Simulation summary

PW91 gives SiO2 in P6222 a V/N of 14.0 Å³/atom. When it is measured, the volume is 13.23 Å³/atom (diffraction).

DFT (LDA) predicts that Ge7Si in R3 has a V/N of 20.0 Å³/atom.

DFT (LDA) predicts that TiV$_{2}$ in Fd$\bar{3}$m has a V/N of 14.0 Å³/atom.

vdW-DF2 predicts that TiSn2Se6 in R-3 (-1% biaxial strain in the (0001) plane) has a V/N of 28.4 Å³/atom.

optB88-vdW predicts that C3Si in R3m has a V/N of 8.2 Å³/atom.

rev-vdW-DF2 predicts that AsGe$_{2}$SbTe$_{5}$ in P3m1 (-0.8% [1$\bar{1}$00] uniaxial strain) has a V/N of 28.7 Å³/atom.

DFT (PBE) gives ordered W$_{0.375}$Mo$_{0.625}$N in Cm a V/N of 10.2 Å³/atom.

PBE+D3(BJ) gives ordered SnS$_{1.75}$Se$_{0.25}$ in P3m1 (+4.5% [0001] uniaxial strain) a V/N of 23.8 Å³/atom.

DFT (LDA) gives S$_{4}$SnV in P2/m (-0.8% [001] uniaxial strain) a V/N of 18.6 Å³/atom.

PET-OMat-S (machine-learned potential) predicts that W2ReO9 in P4/mmm has a V/N of 14.1 Å³/atom.

DFT (PBEsol) predicts that NbRh in Pmma (+1% [010] uniaxial strain) has a V/N of 15.4 Å³/atom. When unstrained NbRh (Pmma) is measured, the volume is 15.25 Å³/atom (diffraction).

DFT (PBE) predicts that FeCoNi in I4mm (at 12 GPa) has a V/N of 10.6 Å³/atom.

AM05 gives BrNNaTi in R3m (+1.5% (0001) biaxial strain) a V/N of 16.4 Å³/atom.

PET-MAD-S 1.6 (machine-learned potential) gives C$_{2}$NbW in P$\bar{6}$m2 a V/N of 12.6 Å³/atom.

DFT (LDA) predicts that α-Al has a V/N of 15.7 Å³/atom. Measurements on it find a volume of 16.60 Å³/atom (diffraction).

PET-OMat-S+D3(BJ) (machine-learned potential) gives ordered WS$_{1.5}$Se$_{0.5}$ in Cm (at 1 GPa) a V/N of 17.9 Å³/atom.

DFT (PBE) gives ErNiPb in Pnma a V/N of 20.9 Å³/atom.

DFT (PBE) gives F$_{8}$HfNa$_{3}$ in Cmcm a V/N of 16.2 Å³/atom.

DFT (PBEsol) gives Co$_{3}$Ni$_{3}$Pt$_{2}$ in P$\bar{4}$m2 (+1% (001) biaxial strain) a V/N of 11.8 Å³/atom.

Stillinger-Weber (force field) predicts that CdZnSe2 in R3m has a V/N of 25.1 Å³/atom.

PET-OMAD-S (machine-learned potential) gives Hf$_{2}$MoN$_{5}$Nb$_{2}$ in I4mm a V/N of 10.8 Å³/atom.

DFT (PBEsol) gives BrNNb in Pmn2$_{1}$ a V/N of 22.1 Å³/atom.

DFT (PBEsol) predicts that MgZnO2 in P3m1 (-2.25% biaxial strain in the (0001) plane) has a V/N of 11.6 Å³/atom.

PET-MAD-S 1.6+D3(BJ) (machine-learned potential) gives t-Te (+1% (0001) biaxial strain) a V/N of 35.3 Å³/atom. In the lab, unstrained Te (P3121) shows a volume of 33.99 Å³/atom (diffraction).

PBE+D3 gives Cd$_{3}$SSe$_{5}$Sn$_{3}$ in P3m1 a V/N of 31.9 Å³/atom.

DFT (PBEsol) gives Au$_{3}$InSb in P2/m (+3% [001] uniaxial strain) a V/N of 21.6 Å³/atom.

SevenNet-l3i5 (machine-learned potential) gives O$_{2}$Zr in P4$_{2}$/nmc (-1% (001) biaxial strain) a V/N of 11.6 Å³/atom. In the lab, unstrained O2Zr (P42/nmc) shows a volume of 11.13 Å³/atom (diffraction).

PBEsol+D3(BJ) gives Ga4PSb2As in Pm a V/N of 24.5 Å³/atom.

DFT (r2SCAN) gives CsCl-type AgY a V/N of 23.9 Å³/atom. As measured, it has a volume of 23.70 Å³/atom (diffraction).

PET-OMat-S (machine-learned potential) gives CoGe$_{2}$Ni$_{3}$Si$_{2}$ in Pm (+0.5% [001] uniaxial strain) a V/N of 12.8 Å³/atom.

DFT (PBE) gives CoAgCu2 in C2/m (+1% biaxial strain in the (001) plane) a V/N of 13.4 Å³/atom.

optB88-vdW gives MoReS4 in P-6m2 a V/N of 18.3 Å³/atom.